Calculated properties

* calcite-type gallium borate [R-3c], neutral O monovacancy, 40-atom cell, from the pure elements: PBEsol E_form 6.0 eV
* GeSiN2O [Cc]: PBEsol lattice parameter a 9.173 Å, b lattice parameter 5.658 Å, cell length c 5.004 Å, ρ 3.702 g/cm^3, mean nearest-neighbour (NN) spacing 1.708 Å, conventional-cell β 90.75 °
* ScInAlN3(11-20) surface [P3m1], 6.2 Å film: PBEsol E_surf 2.1 J m⁻²
* PbScAlSnO6 [R3]: LDA hole eff. mass (directional harmonic avg.) 1.825 mₑ
* OsRhAl2 [Fm-3m]: revPBE mean density of states in a window of roughly ±0.2 eV centred on E_F 0.304 states/eV per atom, Fermi-surface average of v_F 8.285 10⁵ m/s
* L11 NiCu(11-20) surface, 5.0 Å film: PBE E_surf 2.0 J m⁻²
* TiMoN [I41md], (110) surface, 7.4 Å film: PBEsol mean nearest-neighbour (NN) spacing 1.975 Å, slab thickness between the outermost nuclei 5.983 Å, shortest interatomic distance 1.851 Å
* ordered Hf0.8Ti0.2Se2 [C2/m], substitutional Bi impurity at the Hf site (site 2 of 2), 12.5% Bi: LDA (remark: doubtful) mean density of states in a window of roughly ±0.4 eV centred on E_F 0.172 states/eV per atom
* Ti3Co3GeSi2 [P31m], substitutional Ni impurity at the Si site, 1 in 6: TPSS (remark: doubtful: the average over energy may be far from the value at the Fermi level itself, and can even change the other way) mean density of states in a window of roughly ±0.4 eV centred on E_F 0.743 states/eV per atom
* SrIn2(10-11) surface [P6_3/mmc], 7.6 Å film: PBE mean density of states in a window of roughly ±0.2 eV centred on E_F 0.809 states/eV per atom
* tantalum pentoxide (Ta2O5) [Cmmm], neutral Ta monovacancy, 28-atom cell, Ta-rich: SevenNet-l3i5 (machine-learned potential) E_form 13.0 eV
* InS [P63/mmc], sheet, 4 layers: PBE+D3(BJ) ionization energy 5.9 eV
* Ba2HfRuO6 [P4/mmm], F substituting for O (next to 2 Ru), 16.7% F: PBEsol (remark: not the ground state) mean density of states in a window of roughly ±0.4 eV centred on E_F 0.383 states/eV per atom
* Bi2SSeTe [R3m], sheet, 2 layers: PBE+D3(BJ) energy of cleavage 0.5 J m⁻²
* InGaAl2As2Sb2 [Fmm2]: PBEsol average volume per atom 27 Å3/atom
* 2H-aluminum phosphide(10-10) surface, 13.5 Å film: PBE electron affinity χ 3.9 eV
* NiAsSe [P213]: PBE average volume per atom 17 Å3/atom; vs experiment: volume 16.66 Å³/atom (diffraction)
* Hf3Zr2S9Se [Cm], sheet, 1 layer: LDA ionization energy 6.3 eV
* aluminum nitride (AlN), neutral Al monovacancy, 48-atom cell, Al-rich: r2SCAN E_form 9.6 eV
* Sc4In2GaAlN8 [Cm]: r2SCAN+rVV10 (remark: doubtful: it includes the strain energy of another functional's geometry) alloy formation enthalpy from the Cm parent compounds Sc4In3AlN8 and Sc4Ga3AlN8 6.215 meV atom⁻¹
* Ti4VCrC4 [C2/m], neutral Cr antisite on the Ti site (site 1 of 2), 30-atom cell, from the pure elements: r2SCAN (remark: doubtful: it includes the strain energy of another functional's geometry) E_form 1.1 eV
* Pt3PdSi4 [Pm]: WC mean density of states in a window of roughly ±0.4 eV centred on E_F 0.253 states/eV per atom
* ordered W0.5Mo0.5S2 [Cm]: LDA (remark: doubtful) electron band mass 0.68 mₑ
* Li3Zn2SbO6(010) surface [C2/m], 9.2 Å film: SevenNet-l3i5 (machine-learned potential) E_surf 0.9 J m⁻²
* In3GaAs2Sb2 [Cm]: PBEsol K_0 52 GPa
* iron (Fe) [Fm-3m], (111) face, 9.8 Å film: EAM (force field) E_surf 2.2 J m⁻²; vs experiment: Fe (phase not stated): mean surface energy 1.95 J/m² (crystal-vapour)
* ordered W0.5Mo0.5Te2 [Pmma], sheet, 3 layers: LDA calculated lowest direct bandgap 0.915 eV
* ordered Ga0.5Al0.5N(11-20) surface [P3m1], 9.4 Å film: PBE+D3(BJ) (remark: doubtful: it includes the strain energy of another functional's geometry) E_surf 2.4 J m⁻²
* Sc2Co(101) surface [I4/mcm], 6.3 Å film: PBE mean density of states in a window of roughly ±0.2 eV centred on E_F 1.196 states/eV per atom
* ordered Hf0.5Ti0.5Si(010) surface [Pmc2_1], 5.1 Å film: r2SCAN workfunction 4.2 eV
* CsScBr2Cl [P4/mmm]: PBE K_0 29 GPa
* B1 potassium fluoride, neutral F monovacancy, 32-atom cell: PBEsol average displacement of first-nearest-neighbor atoms away from the defect site 0.081 Å, largest atomic shift in the host crystal 0.081 Å